B2 HfRu by rSCAN -> average volume per atom 16.8 Å^3/atom [expt.: volume = 16.90 Å³/atom (diffraction)]